When WCrN2 [P3m1, #156] is calculated with PBE, the magnetization M is 0.46 μ_B/atom. When a 2D sheet of GeCrTe3 (biaxial in-plane strain ε = +1.2%) is calculated with PBE, the magnetization M is 0.60 μ_B/atom. We ran vdW-DF on CaCu5-type LaNi5 (pressurized to 8 GPa) (remark: doubtful: the smearing may have much effect on the result) and found that its magnetization M is 0.13 μ_B/atom. We ran TPSS on CoPdNi2 [Pmm2] and found that its magnetization M is 0.87 μ_B/atom. When Ba2FeSn2O7 [P-421m] is calculated with r²SCAN, the magnetization M is 0.00 μ_B/atom. When Ba3CdV2O9 [P-3m1, #164] is calculated with r²SCAN, the magnetization M is 0.00 μ_B/atom. When CrN [I4/mmm, #139] (+1% (001) biaxial strain) is calculated with revPBE, the magnetization M is 0.00 μ_B/atom. We ran PBE on RbMo2O6 [Fd-3m, #227] and found that its magnetization M is 0.10 μ_B/atom. We ran revTPSS on ZrMo3Fe3Ge6 [Cmm2] (+3.6% shear strain between [010] and [100]) (remark: not the ground state) and found that its magnetization M is 0.56 μ_B/atom. We ran rSCAN on alpha-MnAs [P63/mmc] and found that its magnetization M is 1.82 μ_B/atom. Measurements on it find a saturation moment per atom of 1.7 μB (NiAs type, extrapolated to 0 K, magnetization). We ran PBE on Al2CoCu [P4/mmm, #123] and found that its magnetization M is 0.11 μ_B/atom. When layered perovskite Sr2MoO4 [I4/mmm, #139] (using the Sr2SnO4 cell parameters) is calculated with PBE, the magnetization M is 0.21 μ_B/atom. When CsCeO2 [P4/mmm, #123] (+2% uniaxial strain parallel to [001]) is calculated with PBE, the magnetization M is 0.20 μ_B/atom. We ran PBE on Ni [Fm-3m] and found that its magnetization M is 0.69 μ_B/atom. In experiments on it, the saturation moment per atom is 0.62 μB (ground state). We ran r²SCAN on Mn2Fe3Co3 [Pmm2] (+3.6% uniaxial strain along [100]) and found that its magnetization M is 2.39 μ_B/atom. When CoAgNi [P3m1, #156] (-1.5% uniaxial strain parallel to [0001]) is calculated with PBEsol (remark: doubtful), the magnetization M is 0.00 μ_B/atom. We ran PBE on LiMnPO4 [Pnma, #62] ((001) biaxial strain, ε∥ = +2.4%, ε⊥ = 0) and found that its magnetization M is 0.71 μ_B/atom. When RuCo [P3m1, #156] is calculated with PBE, the magnetization M is 0.55 μ_B/atom. When CrBSnO5 [P3_121, #152] is calculated with r²SCAN, the magnetization M is 0.12 μ_B/atom. When Li3Mn2Zn3 [P4mm, #99] is calculated with LDA, the magnetization M is 0.88 μ_B/atom. We ran PBE on Lu2Cu9Cr3As7 [Pm, #6] and found that its magnetization M is 0.16 μ_B/atom. We ran r²SCAN on Mn2Co2N [P4/mmm, #123] (+2% (110) biaxial strain) and found that its magnetization M is 1.94 μ_B/atom. We ran PBE on PtNi [P4/nmm] and found that its magnetization M is 0.47 μ_B/atom. Measurements on Ni0.5Pt0.5 (alloy, Fm-3m) find a saturation moment per atom of 0.22 μB (average moment per atom). We ran PBE+U on PbV3O4F6 [Fm-3m, #225] and found that its magnetization M is 0.21 μ_B/atom.